Computed values

Within r2SCAN meta-GGA, the (21-32) surface of Y5Ga3 in P63/mcm is found to have a surface energy of 1.17 J/m².
K₂AgSb in No. 63 was studied in perturbation theory (r²SCAN), where its electronic permittivity, as AMSET was given it equals 6.5.
Within ensemble Monte Carlo (on r²SCAN's valleys corrected by HSE06), CaMg2As2 in P-3m1 (remark: still rising where the simulation ends) is found to have a maximum drift velocity of electrons at 600 K of 0.706 10⁷ cm/s.
Within HSE06 hybrid DFT, Ca2La2O5 in Cmce is found to have a calculated least direct gap of 4.98 eV, a density of 5.48 g/cm³ and an energy above competing phases of 159 meV/atom.
Within r2SCAN meta-GGA, a (0001)-oriented surface of Zr₆ON₂ in No. 162 is found to have a surface energy of 1.94 J/m².
ZnV₃O₈ in No. 45 was studied in HSE06, on the structure from r²SCAN+U, of the electrons alone, at long wavelengths, where its birefringence equals 0.008 and its refractive index equals 2.086.
MnZrO₃ in No. 161 was studied in r²SCAN+U, where its density equals 5.28 g/cm³ and its energy above competing phases equals 28 meV/atom.
Rb₂PO₃ in No. 12 was studied in r²SCAN+rVV10, where its formation energy equals -2.31 eV per atom.
Within r²SCAN, for the best-conducting or the mean polarisation, L12 Zr₃In (remark: above a zero of ε1 at 0.60 eV that is too damped to count) is found to have an energy of the lowest plasmon for the best-conducting or the mean polarisation of 15.84 eV.
KBO₂ in No. 167 was studied in r2SCAN meta-GGA, where its Debye mean of the sound speeds equals 2.76 km/s, its highest sound speed in any direction equals 5.89 km/s, its lowest sound speed in any direction equals 2.13 km/s, its acoustic impedance of a polycrystal equals 11.8 MRayl and its least lattice thermal conductivity at 300 K by Cahill's model equals 0.86 W/(m K).
Within r2SCAN meta-GGA, Y3CBi in Cmcm is found to have a volume of 24.3 Å³ per atom.
Dy₃Co₂Ge₄ in No. 12 was studied in r2SCAN meta-GGA, where its least Grüneisen parameter of a zone-centre line above 50 cm⁻¹ equals 1.08, its highest zone-centre line's Grüneisen parameter equals 1.57, its highest zone-centre line's slope with pressure equals 4.43 cm⁻¹ per GPa, its highest vibration at Γ, without the longitudinal shift equals 281 cm⁻¹, its highest Raman-active line's slope with pressure equals 4.43 cm⁻¹ per GPa and its bulk modulus under hydrostatic pressure equals 100 GPa.
Within r2SCAN meta-GGA, Ag₂InF₆ in No. 136 is found to have a density of 5.42 g/cm³, an energy above competing phases of 27 meV/atom, a cohesive energy of 3.42 eV/atom and a states at Fermi level of 0.32 per eV per atom.
Within optB86b-vdW, Pt₃Sb₂ in No. 72 is found to have a formation energy of -0.32 eV per atom.
Within r2SCAN meta-GGA, BaAgGa in No. 198 is found to have a magnetic moment of 0.00 μB per atom.
Cu₂CdSiSe₄ in No. 121 was studied in HSE06 hybrid DFT, where its highest vibration at Γ, without the longitudinal shift, in HSE06 equals 424 cm⁻¹, its scattering efficiency of the strongest Raman line between 150 and 450 cm⁻¹ in HSE06 equals 2057.1 10⁻⁹ per cm and steradian, its scattering efficiency of all the Raman lines between 150 and 450 cm⁻¹, longitudinal ones aside, in HSE06 equals 4937.2 10⁻⁹ per cm and steradian and its share of the strongest Raman line between 150 and 450 cm⁻¹ in the spectrum's area, in HSE06 equals 39 %.
Within Boltzmann equation in r²SCAN+U, fingerite (Cu₁₁V₆O₂₆) (remark: without scattering by spins) is found to have a ratio of the best direction's lattice thermal conductivity to the worst's at 300 K by the Boltzmann equation in r2SCAN+U of 1.70, a lattice thermal conductivity in its worst direction at 300 K by the Boltzmann equation in r2SCAN+U of 1.45 W/(m K) and a mean lattice thermal conductivity in r2SCAN+U at 300 K of 1.97 W/(m K).
RbGd₂CuSe₄ in No. 63 was studied in HSE06 hybrid DFT, where its calculated least direct gap equals 1.90 eV.
ScNi₄Zn₈ in No. 139 (element: Sc) was studied in r²SCAN, harmonic, where its root-mean-square displacement of Sc along one axis at 298 K by r2SCAN equals 0.108 Å.
SrZnAsF in No. 129 was studied in Boltzmann equation in r²SCAN+rVV10, where its share of the lattice thermal conductivity that is tunnelling between modes at 300 K by the Boltzmann equation in r2SCAN equals 3.39 %, its ratio of the best direction's lattice thermal conductivity to the worst's at 300 K by the Boltzmann equation in r2SCAN equals 1.57, its lattice thermal conductivity in its worst direction at 300 K by the Boltzmann equation in r2SCAN equals 3.45 W/(m K), its mean width of the phonons, as a share of their frequency, at 300 K by the Boltzmann equation in r2SCAN equals 1.96 % and its mean lattice thermal conductivity in r2SCAN with dispersion forces at 300 K equals 4.8 W/(m K).
A (031)-oriented surface of Y₇Ru₂Te₂ in No. 44 was studied in r2SCAN meta-GGA, where its surface energy equals 0.86 J/m².
Ge₂Sb₂Se₅ in No. 164 (start: r²SCAN) was studied in G0W0 from r²SCAN, where its least direct gap by G0W0 from r2SCAN equals 0.51 eV and its excess of the least direct gap over the band gap by G0W0 from r2SCAN equals 0.00 eV.
Within Boltzmann equation in PET-MAD, on a structure that the potential relaxed and DFT didn't, Cd6PtO8 in Fm-3m (temperature: 300) is found to have a share of the lattice thermal conductivity that is tunnelling between modes at 300 K by the Boltzmann equation in a learned potential of 6.82 %, a share of the heat-carrying phonons' scattering that is by four-phonon collisions at 300 K by the Boltzmann equation in a learned potential of 7.2 %, a free path beyond which half of the heat is carried at 300 K by the Boltzmann equation in a learned potential of 60.3 nm, a lattice thermal conductivity along a at 300 K by the Boltzmann equation in a learned potential of 5.73 W/(m K), a lattice thermal conductivity along b at 300 K by the Boltzmann equation in a learned potential of 5.73 W/(m K) and a lattice thermal conductivity along c at 300 K by the Boltzmann equation in a learned potential of 5.73 W/(m K).
Sr2Pd3Sn5 in Ibam was studied in phonons alone in r²SCAN, at 300 K, where its mean free path of electrons at 300 K in r2SCAN equals 6.8 nm.
Within r2SCAN meta-GGA, Na2Sr3Pd in Cmmm is found to have a density of 2.73 g/cm³, an energy above competing phases of 18 meV/atom and a states at Fermi level of 0.53 per eV per atom.
CaZn₂O₃ in No. 36 was studied in r2SCAN meta-GGA, where its density equals 4.55 g/cm³, its energy above competing phases equals 45 meV/atom and its cohesive energy equals 4.38 eV/atom.
La₅In₂Te₂ in No. 64 was studied in r²SCAN+rVV10 (remark: the magnetic order is undecided), where its largest atomic moment equals 0.35 μB, its magnetisation equals 0.11 T, its size of the spin polarisation at Fermi level equals 36 % and its lead of parallel spins over the best other order equals 1 meV per magnetic atom.
BaY2Te4 in Pnma was studied in r2SCAN meta-GGA, where its volume equals 36.0 Å³ per atom. Measurements on it find a volume of 34.95 Å³/atom (diffraction).
chalcopyrite CdSnAs₂ (temperature: 600) was studied in r²SCAN+rVV10, where its share of the heat-carrying phonons' scattering that is by four-phonon collisions at 600 K by the Boltzmann equation in r2SCAN equals 31.8 % and its free path beyond which half of the heat is carried at 600 K by the Boltzmann equation in r2SCAN equals 93.2 nm.
Within r²SCAN+U with independent particles and HSE06's gap, at long wavelengths, K₃V₃O₈ in No. 164 (gap: HSE06, wavelength: 589, thickness: 500) is found to have a long-wave refractive index by independent particles of 1.96 and a long-wave birefringence by independent particles of 0.024.
Within HSE06 hybrid DFT, Sr₃GeO in No. 62 is found to have a formation energy of -1.46 eV per atom.
Within r²SCANh, Li₂ZnGeO₄ in No. 31 is found to have a formation energy of -2.06 eV per atom.